Computed values

TiRuO4 in Cmmm, (100) surface, 12.9 Å film by PET-OMat-S (machine-learned potential) -> specific surface energy 0.89 J m⁻²
LaAgO2 in R-3m, no. 166, (11-20) surface, 3.8 Å thick film by PBE+D3 -> EA 1.83 eV
Sb2Ge3O9, sheet by WC -> ionization potential (IP) 6.40 eV
cadmium metastannate in C2/m, no. 12 by GGA-PBEsol (remark: doubtful) -> harmonic average of the effective mass of holes over crystal directions 3.503 mₑ
ordered Ge0.25Si0.75O2 in C2, no. 5, Ga_Si (site 1 of 2), 1 in every 6 substituted by LAK -> net spin magnetic moment per cell 1 μ_B, highest spin magnetic moment among all atomic sites 0.172 μ_B
SnGe4Si in Imm2, (100) surface, 6.1 Å film, hydrogen-capped by PET-OMat-S (machine-learned potential) -> surface formation energy with respect to the bulk and H2 molecules 0.219 J m⁻²
HgAl2Se4 in C2 by GGA-PBEsol -> average volume per atom 25.4 A^3/atom; vs lab value: HgAl2Se4 (I-4): volume 24.99 Å³/atom (diffraction)
AlCu in R-3m, no. 166, (11-20) surface, 6.9 Å thick film by DFT-LDA (remark: doubtful: it includes the strain energy of another functional's geometry) -> specific surface energy 1.39 J m⁻²
TiTa in Cmmm, no. 65, (010) surface, 6.9 Å thick film by RPBE -> computed Eg 0.00 eV
ordered MoS0.25Se1.75 in Cm, no. 8 by GGA-PBEsol -> electron effective mass m* 0.62 mₑ
WC-type niobium(III) nitride, (11-20) surface, 4.4 Å thick film by GGA-PBE -> DOS within ~0.2 eV of EF 0.793 states/eV per atom
Fe2Ni in I4/mmm, no. 139, (110) surface, 5.3 Å thick film by GGA-PBE -> average nearest-neighbor distance ⟨dNN⟩ 2.466 angstrom, z_max − z_min of the slab's atomic positions 3.478 angstrom, shortest interatomic distance d_min 2.456 angstrom
LuZrPt4 in C2/m, no. 12 by GGA-PBE -> mean nearest-neighbour (NN) distance of platinum for a coordination number of 10 2.917 angstrom
gold sesquioxide in Fdd2, no. 43, (010) surface, 6.4 Å thick film by GGA-PBE -> EA 6.34 eV
silver tetrachloroaluminate in C2/m, no. 12, 2D slab, number of layers: 1 by HSE06@PBE -> EA 2.80 eV
Al3GaAs4 in Pm-3m by PET-OMAD-S (machine-learned potential) -> GH 28.54 GPa, Hill-averaged Young's modulus 76.86 GPa, ΔH_mix relative to AlAs (Fm-3m) and GaAs (Fm-3m) 1.451 meV/atom